DFT (PBEsol) predicts that Th2N2BrCl [P4mm] (1 + 1 superlattice) has a volume of 20 Å³/atom.
PET-OMat-S (machine-learned potential) gives Heusler LiAg2Sn a volume of 19 Å³/atom. When it is measured, the volume is 17.90 Å³/atom (293 K, diffraction).
DFT (PBEsol) gives AgCu3Ni2Sn2 [#25] a volume of 14 Å³/atom.
DFT (PBEsol) predicts that Cd4Zn2Se3S3 [#6] (m/n superlattice, m = 1, n = 1) has a volume of 25 Å³/atom.